{"compound": "KTaO2S", "space_group": "P4/mmm", "system": "pressure: 10 GPa", "method": "GW (G₀W₀@PBE)", "calculated band gap [eV]": 1.54}
{"compound": "CuAu-ordered InGaSb2", "space_group": "P-4m2", "system": "-1.5% biaxial strain in the (110) plane", "measured": "unstrained Ga0.5In0.5Sb (alloy, F-43m): band gap 0.34 eV", "method": "HSEsol", "remark": "doubtful: the step to a band edge, which was taken from another method's bands, may not hold here", "calculated band gap [eV]": 0.00}
{"compound": "HfZr2VN4", "space_group": "Pmm2", "method": "DFT (PBEsol)", "volume [Å³ per atom]": 11.0}
{"compound": "TaVC2", "space_group": "R-3m", "method": "PET-OMat-S (machine-learned potential)", "volume [Å³ per atom]": 10.2}
{"compound": "Y3ScCu4", "space_group": "Im-3m", "system": "-3% biaxial strain in the (001) plane", "method": "DFT-LDA", "volume [Å³ per atom]": 17.8}
{"compound": "Ge3C", "space_group": "P-3m1", "method": "PET-MAD-S 1.6 (machine-learned potential)", "lowest optical phonon at the zone centre (negative if imaginary) [cm⁻¹]": -251.6}
{"compound": "InAl3N4", "space_group": "Pm", "method": "PBEsol0", "calculated band gap [eV]": 3.88}
{"compound": "Pb8S2Se3Te3", "space_group": "Pmm2", "method": "DFT (PBE)", "formation energy [eV per atom]": -0.47}
{"compound": "FePtNi2", "space_group": "R-3m", "system": "uniaxially strained by +1% along [0001], zero transverse strain", "method": "EAM (force field)", "energy relative to the unstrained cell [meV/atom]": 0.980, "uniaxial stress, positive in tension [GPa]": 2.594}
{"compound": "W2MoS6", "space_group": "P3m1", "system": "-1.5% biaxial strain in the (0001) plane", "method": "r²SCAN+D3(BJ)", "strain normal to the (0001) plane [%]": 0.782}
{"compound": "antiperovskite Sc3BIn", "method": "PET-OMat-S (machine-learned potential)", "bulk modulus [GPa]": 76}
{"compound": "MnZn3", "space_group": "P6_3/mmc", "measured": "MnZn3 (Pm-3m): volume 14.38 Å³/atom (diffraction)", "method": "DFT-LDA", "volume [Å³ per atom]": 12.3}
{"compound": "Hf3GeO8", "space_group": "C2/m", "method": "DFT (PBEsol)", "mean distance from the Hf site to its 6 nearest neighbours [Å]": 2.070}
{"compound": "RbKRhF6", "space_group": "F-43m", "method": "SevenNet-l3i5 (machine-learned potential)", "remark": "without LO-TO splitting", "highest zone-center phonon frequency [cm⁻¹]": 533}
{"compound": "LaCuTa2O7", "space_group": "I-4m2", "method": "DFT (PBEsol)", "density [g/cm³]": 7.859, "mean distance to the nearest neighbour [Å]": 2.017, "lattice constant a [Å]": 3.864, "lattice constant c [Å]": 19.14, "mean distance from the Cu site to its 4 nearest neighbours [Å]": 2.056}
{"compound": "HfSnS4", "space_group": "P-3m1", "system": "+0.5% strain applied along the [11-20] axis", "method": "PET-OMat-S+D3(BJ) (machine-learned potential)", "energy relative to the unstrained cell [meV/atom]": 0.238, "uniaxial stress, positive in tension [GPa]": 0.668}
{"compound": "In4Ga2P3As3", "space_group": "Cm", "method": "DFT (PBE)", "formation energy [eV per atom]": -0.27}
{"compound": "L12 Ni3Fe", "measured": "saturation moment per atom 1.2 μB (Cu3Au type, ordered, approximate)", "method": "DFT-LDA", "net magnetic moment [μB per atom]": 1.15}
{"compound": "CrAu4", "space_group": "I4/m", "system": "+1% strain applied along the [100] axis", "method": "DFT (PBE)", "net magnetic moment [μB per atom]": 0.77}
{"compound": "TiMoS4", "space_group": "P-6m2", "method": "PBE+D3(BJ)", "formation energy [eV per atom]": -1.13}
{"compound": "In5AsSb4", "space_group": "R3m", "method": "DFT (PBEsol)", "density [g/cm³]": 5.659, "mean distance to the nearest neighbour [Å]": 2.764, "lattice constant a [Å]": 4.552, "lattice constant c [Å]": 55.72, "mean distance from the In site to its 4 nearest neighbours [Å]": 2.788}
{"compound": "siderite (FeCO3)", "space_group": "R-3c", "system": "-2% equibiaxial strain in (11-20)", "measured": "unstrained FeCO3 (siderite, R-3c): a = 4.68, c = 15.26 Å, density 3.94 g/cm³", "method": "DFT (PBEsol)", "lattice constant a [Å]": 4.627, "lattice constant c [Å]": 14.59, "density [g/cm³]": 4.184, "mean distance to the nearest neighbour [Å]": 1.444, "shortest distance from C to its first shell of neighbours [Å]": 1.290, "longest distance from C to its first shell of neighbours [Å]": 1.290}
{"compound": "TaNb3As2N2", "space_group": "Pmm2", "method": "DFT (PBEsol)", "lowest optical phonon at the zone centre (negative if imaginary) [cm⁻¹]": 67.14}
{"compound": "GeBi4Te7", "space_group": "P-3m1", "method": "DFT-LDA", "volume [Å³ per atom]": 31.9}